{"formula": "zinc-blende GaAs", "sg": "F-43m", "case": "-3% biaxial strain in the (001) plane", "xc": "DFT-PBEsol", "bulk modulus [GPa]": 81, "experiment": "unstrained GaAs (F-43m): bulk modulus = 74.8 GPa"}